Q: What does PBEsol give for orthorhombic Ti₂VC₃ [Immm]?
A: The lowest optical phonon at the zone centre (negative if imaginary) is 240.3 cm⁻¹, the electron-phonon coupling constant λ is 0.494 and the electrons' mean free path at 300 K is 5.369 nm.

Q: What does MACE-MPA-0 (machine-learned potential) give for hexagonal NbAgRu [P6₃/mmc] (lattice parameters set to NbCuAg values)?
A: The lowest optical phonon at the zone centre (negative if imaginary) is -54.61 cm⁻¹.

Task: estimate the PET-OMAD-S (machine-learned potential) result for Zr3PdPt2Zn3In3 [Imm2].
Answer: lowest optical phonon at the zone centre (negative if imaginary) 13.19 cm⁻¹

Q: What does PET-OMat-S (machine-learned potential) give for orthorhombic HfTiGe₄ [Amm2] ((001) plane strained biaxially by +2.4%, remaining dimensions unchanged)?
A: The lowest optical phonon at the zone centre (negative if imaginary) is 79.62 cm⁻¹.

Q: What does PBEsol give for rhombohedral MnPbO₃ [R-3]?
A: The lowest optical phonon at the zone centre (negative if imaginary) is 84.02 cm⁻¹.

Task: estimate the r2SCAN+D3(BJ) result for monoclinic Ga₄Te₃Se [Pm] (applied [100]–[010] shear of +4.5%).
Answer: lowest optical phonon at the zone centre (negative if imaginary) 49.02 cm⁻¹

Task: estimate the PBEsol result for Ge3N4 [P31c] (+3.6% biaxial strain in the (11-20) plane).
Answer: lowest optical phonon at the zone centre (negative if imaginary) 115.6 cm⁻¹, mean electronic relative permittivity 5.508 and long-wavelength refractive index (mean over directions) 2.347
When unstrained Ge3N4 (Fd-3m) is measured, the refractive index is 2.4 (Brillouin scattering combined with laser ultrasonics).

Task: estimate the HSE06+D3(BJ) result for RuOI2 [Immm].
Answer: lowest optical phonon at the zone centre (negative if imaginary) 69.97 cm⁻¹